Mg2Cd3S4Te (I-4m2), Cu substituting for Mg, 25% Cu / DD-r2SCANH / total magnetization of the cell: 1 μ_B / largest atomic spin magnetic moment: 0.584 μ_B
GaAl₇As₄Sb₄ (R3m, #160) / HSE06 / calculated maximum gap around the Fermi energy: 1.135 eV / calculated energy gap between occupied and unoccupied states: 1.135 eV
Sc₃RhCo₂Ge₃ (Amm2, #38), (010) facet, slab thickness = 16.6 Å / r²SCAN / DOS within ~0.2 eV of EF: 0.652 states/eV per atom
La₂Cu₂Ga (P4/mbm, #127), (101) facet, slab thickness = 5.2 Å / r2SCAN+D4 (remark: doubtful) / DOS within ~0.2 eV of EF: 0.743 states/eV per atom
Ti2As (Pnma), (001) surface, 16.3 Å film / GGA-PBEsol / DOS within ~0.2 eV of EF: 0.964 states/eV per atom
CsLaCdTe₃ (Cmcm, #63) / r²SCAN / cell length a: 4.699 Å / b-axis lattice constant: 17.03 Å / cell length c: 12.31 Å [lab value: a = 4.639, b = 16.702, c = 12.168 Å (293 K, diffraction, on the paper's own axes)]
NiCu₄ (I4/mmm, #139), (101) facet, slab thickness = 9.9 Å / HSE06 / DOS within ~0.2 eV of EF: 0.318 states/eV per atom
Pb2MgGeSe2S2 (C2) / HSE06 / heat of formation: -0.64 eV/atom
In₆NP₄As (R3, #146), neutral arsenic-on-indium antisite (site 1 of 4), 24-atom supercell / HSE06 / calculated maximum gap around the Fermi energy: 0.425 eV / calculated energy gap between occupied and unoccupied states: 0.000 eV
Zr₂ZnGa₃ (R-3m, #166), neutral zinc-on-gallium antisite, 24-atom supercell / HSEsol+SOC / DOS within ~0.4 eV of EF: 0.405 states/eV per atom
LaFe2AlO6 (Imm2), (100) surface, 5.6 Å film / HSE03 / largest atomic spin magnetic moment: 4.044 μ_B
zinc diarsenide (I4₁22, #98), neutral arsenic-on-zinc antisite, in the zinc-rich limit, using a cell of 24 atoms / r²SCAN (remark: doubtful) / formation energy: 2.48 eV